[HSEsol] Ti₃Co₂Au₃ in P6̄2m, No. 189, (101̄0)-oriented surface, thickness t = 5.9 Å: theoretical VBM–CBM gap = 0.0 eV
[r2SCAN] In6N2P3As in P3m1, O substituting for N (site 2 of 2), 1 in 8: cell length a = 4.015 angstrom, lattice parameter c = 19.60 angstrom, relative change in volume per atom = 1.297 %
[r2SCAN] Al₂TeSe₄ in I4/m, No. 87, neutral point defect V_Al, 28-atom host supercell, chemical potentials taken from the elemental phases: E_f = 4.7 eV
[MS1] K₄MgCdSn₂ in P6̄m2, No. 187, point defect Sr_K (next to 4 K, 3 Mg and 4 Sn), sublattice concentration 1/16 (remark: doubtful: it includes the strain energy of another functional's geometry): energy of substitution = -0.4 eV
[PBEsol] palmierite-type barium orthovanadate, point defect H_O (5-fold site), sublattice concentration 1/16: energy of substitution = 4.9 eV
[HSEsol+SOC] BaIrIn₂ in Cmcm, No. 63, (110)-oriented surface, thickness t = 8.2 Å: theoretical VBM–CBM gap = 0.0 eV
[r2SCAN] YbPtSb in F4̄3m, No. 216, (110)-oriented surface, thickness t = 9.2 Å: WF = 3.6 eV
[HSE03] CaCu6Si2 in P4/mmm: D(E) averaged from about 0.4 eV below to about 0.4 eV above EF = 0.241 states/eV per atom
[PBEsol] aluminum tetraoxycarbide in Cmc2₁, No. 36, point defect Cr_Al (site 2 of 3), sublattice concentration 1/24: net spin magnetization integrated over the cell = 3 Bohr magnetons, largest atomic spin magnetic moment = 2.372 Bohr magnetons
[LDA] NbWTe₄ in Cm, No. 8, two-dimensional structure, 1-layer-thick film: D(E) averaged from about 0.2 eV below to about 0.2 eV above EF = 0.725 states/eV per atom
[HSE06] Y₄SnN₂S in P6̄m2, No. 187: D(E) averaged from about 0.4 eV below to about 0.4 eV above EF = 0.281 states/eV per atom
[HSE12s] CoPd₃ in P4/mmm, No. 123, point defect Zn_Pd (next to 12 Pd), sublattice concentration 1/24 (remark: doubtful): net spin magnetization integrated over the cell = 24.62 Bohr magnetons
[r2SCAN] Cs₅AuAs₂ in R3̄m, No. 166, point defect Ni_Au, sublattice concentration 1/4: net spin magnetization integrated over the cell = 1 Bohr magnetons, largest atomic spin magnetic moment = 0.763 Bohr magnetons
[r2SCAN] YbRu₂Ge₂ in I4/mmm, No. 139, neutral point defect V_Ge, 25-atom supercell (remark: doubtful): D(E) averaged from about 0.4 eV below to about 0.4 eV above EF = 3.039 states/eV per atom
[r2SCAN] ScTe3 in Cmcm (remark: doubtful: it includes the strain energy of another functional's geometry): formation energy per atom = -0.8 eV/atom
[r2SCAN+D3(BJ)] Li10ZnAgCu2 in C2: D(E) averaged from about 0.4 eV below to about 0.4 eV above EF = 0.328 states/eV per atom, mixing enthalpy with respect to Imm2 Li₅AgCu and Imm2 Li₅ZnCu = -4.873 meV per atom
[PET-OMat-S+D3(BJ) (machine-learned potential)] Ga₇P₂As₂Sb₃ in P1, No. 1, point defect Cd_Ga (next to 4 Sb), sublattice concentration 1/14: energy of substitution = 0.8 eV
[HSE06] K₃BiAs₆Se₁₂ in P3̄, No. 147, neutral point defect Kᵢ, 44-atom supercell: theoretical widest band gap in the vicinity of the Fermi level = 1.938 eV, theoretical electronic gap between occupied and empty levels = 0.000 eV
[MACE-MPA-0 (machine-learned potential)] ordered CdS₀.₄Se₀.₆ in Cm, No. 8, neutral point defect V_Se (site 1 of 3), 30-atom host supercell, chemical potentials taken from the elemental phases: E_f = 2.6 eV
[PBEsol] WIrCo2 in Cmcm, (110) surface, 9.1 Å film: magnetic moment per atom = 0.3 μ_B/atom
[HSE06] CaY₃Ag₄ in P4/mmm, No. 123: D(E) averaged from about 0.4 eV below to about 0.4 eV above EF = 0.599 states/eV per atom
[PBEsol] NbSi₂C₃ in Imm2, No. 44, (100)-oriented surface, thickness t = 9.4 Å: D(E) averaged from about 0.2 eV below to about 0.2 eV above EF = 0.330 states/eV per atom
[r2SCAN] Fe₃Pt₄Ni₂ in C2/m, No. 12, (100)-oriented surface, thickness t = 3.9 Å: WF = 4.3 eV
[PBEsol] Lu₃AlO₆ in R3̄, No. 148, neutral point defect Luᵢ, 40-atom host supercell, chemical potentials taken from the elemental phases: E_f = 5.0 eV
[PBEsol] BaMgAu₂ in R3̄m, No. 166: K0 = 48 GPa
[HISS] PtAg₈ in I4/mmm, No. 139, (001)-oriented surface, thickness t = 6.0 Å (remark: doubtful): D(E) averaged from about 0.2 eV below to about 0.2 eV above EF = 0.287 states/eV per atom
[PET-OMat-S (machine-learned potential)] CaC2-type barium peroxide: volume = 17 Å³ per atom; vs measured: volume 16.52 Å³/atom (diffraction)
[DD-RSH-CAM] lithium hydrogen selenide in Cc, No. 9, neutral point defect V_Li, 72-atom supercell (remark: doubtful): net spin magnetization integrated over the cell = 1 Bohr magnetons
[HSE06] Y6Ru5Ag, (001) film, about 7 Å thick ({110} on the underlying cubic axes), with Fe for the outermost Ru: D(E) averaged from about 0.2 eV below to about 0.2 eV above EF = 0.534 states/eV per atom, spin polarisation in the vicinity of the Fermi level = -16.72 %, largest atomic spin magnetic moment = 2.875 Bohr magnetons
[SevenNet-0 (machine-learned potential)] V5IrGa2 in I4/mmm (remark: doubtful: it relaxed to a cell whose proportions differ from the given one's by over 8%): K0 = 193 GPa
[HSE06] kotulskite (PdTe) in P63/mmc, (10-10) surface, 10.8 Å film (remark: doubtful: it includes the strain energy of another functional's geometry): surface formation energy = 0.4 J m⁻²
[PBEsol] Co4NiCu2 in R3m, (11-20) surface, 3.7 Å film: WF = 4.6 eV